DFT results

ScGaO₃ (space group Pnma) by PBE => mean atomic volume 10.4 A^3/atom
CaZrBi₂ (space group R3̄m) by LDA => mean atomic volume 27.9 A^3/atom
InBN₂ (space group Pmma) by rev-vdW-DF2 => mean atomic volume 12.7 A^3/atom
CoCu (space group Cmmm), at 6 GPa by PBEsol => mean atomic volume 10.7 A^3/atom
4H-cadmium iodide by PBE+D3(BJ) => mean atomic volume 35.4 A^3/atom; vs measured: CdI2 (P3m1): volume = 35.45 Å³/atom (diffraction)
Sb₂S₃ (antimony trisulfide) (space group C2/m), uniaxially strained by -1.5% along [100] by revPBE+D3(BJ) => mean atomic volume 22.3 A^3/atom; vs measured: unstrained Sb2S3 (Pnma): volume = 24.41 Å³/atom (diffraction)
BaSrHfZrO6 (space group F-43m), +1% biaxial strain in the (001) plane by SevenNet-l3i5 (machine-learned potential) => mean atomic volume 15.0 A^3/atom
In₂GaSb₃ (space group Imm2) by optB88-vdW => mean atomic volume 34.7 A^3/atom
MgS₃ (space group P4̄2₁m) by WC => mean atomic volume 21.7 A^3/atom
WSiC₂ (space group P3m1), P3m1 atomic arrangement with 25% mixed pairs by r2SCAN => mean atomic volume 11.6 A^3/atom
Sc2InHf2N5 (space group R-3m) by MACE-MPA-0 (machine-learned potential) => mean atomic volume 13.5 A^3/atom
NaBr (sodium bromide) (space group P6₃/mmc), initial structure: wurtzite by revPBE => mean atomic volume 35.4 A^3/atom; vs measured: NaBr (Fm-3m): volume = 26.64 Å³/atom (diffraction)
PbSi₄C₂Ge₃ (space group R3m) by GFN1-xTB (tight binding) => mean atomic volume 18.3 A^3/atom
Sn₅Ge₄Si (space group Cm), uniaxially strained by +2% along [010] by LDA => mean atomic volume 27.1 A^3/atom
MgLu2Ga (space group Fm-3m) by vdW-DF-cx => mean atomic volume 21.9 A^3/atom
ZnSiN₂ (zinc silicon nitride) (space group P3m1) by LDA => mean atomic volume 10.2 A^3/atom